Calculated properties

cubic MgLi₂Sn in Fm-3m, #225 by DFT-PBE -> lattice parameter a 6.687 Å, calculated density 3.485 g/cm^3, avg. NN distance rNN 2.896 Å; vs observed: a = 6.764 Å
orthorhombic TaNbRu₅Pt in Pmm2, #25, biaxial ε∥ = -1%, (001) plane by DFT-PBE -> lattice parameter a 3.866 Å, b 3.874 Å, lattice constant c 7.877 Å, calculated density 13.71 g/cm^3, avg. NN distance rNN 2.733 Å, shortest Ru–X distance (X in the first shell) 2.727 Å
rhombohedral In₂GaAlS₆ in R3, #146, ordering with R3 symmetry, 100% of pairs unlike by DFT-PBEsol -> lattice parameter a 6.329 Å, lattice constant c 16.91 Å, calculated density 4.404 g/cm^3, avg. NN distance rNN 2.420 Å
orthorhombic TiTaAl₂ in Amm2, #38, biaxial ε∥ = +1%, (010) plane by DFT-PBEsol -> lattice parameter a 2.829 Å, b 5.570 Å, lattice constant c 24.85 Å, calculated density 7.195 g/cm^3, avg. NN distance rNN 2.783 Å, shortest Al–X distance (X in the first shell) 2.774 Å
orthorhombic W₄Mo₃ in Fmmm, #69, biaxial ε∥ = +1%, (001) plane by DFT-PBEsol -> lattice parameter a 3.176 Å, b 4.503 Å, lattice constant c 30.82 Å, calculated density 15.41 g/cm^3, avg. NN distance rNN 2.713 Å, shortest Mo–X distance (X in the first shell) 2.711 Å
K5AgSe3 in P-62m, +0.75% biaxial strain in the (0001) plane by DFT-PBEsol -> lattice parameter a 8.875 Å, lattice constant c 4.778 Å, calculated density 2.753 g/cm^3, avg. NN distance rNN 2.965 Å, shortest Ag–X distance (X in the first shell) 2.594 Å, maximum first-shell Ag–neighbour separation r_max 2.594 Å
monoclinic Ni₄GeSi₃ in Pm, #6, uniaxially strained by +1% along [010] by DFT-PBEsol -> lattice parameter a 5.114 Å, b 3.428 Å, lattice constant c 5.545 Å, calculated density 6.690 g/cm^3, avg. NN distance rNN 2.278 Å, shortest Ge–X distance (X in the first shell) 2.323 Å
monoclinic CoRu₃Si₄ in Pm, #6, at 4 gigapascals by DFT-PBE -> lattice parameter a 5.661 Å, b 2.932 Å, lattice constant c 6.258 Å, calculated density 7.586 g/cm^3, avg. NN distance rNN 2.386 Å, shortest Si–X distance (X in the first shell) 2.338 Å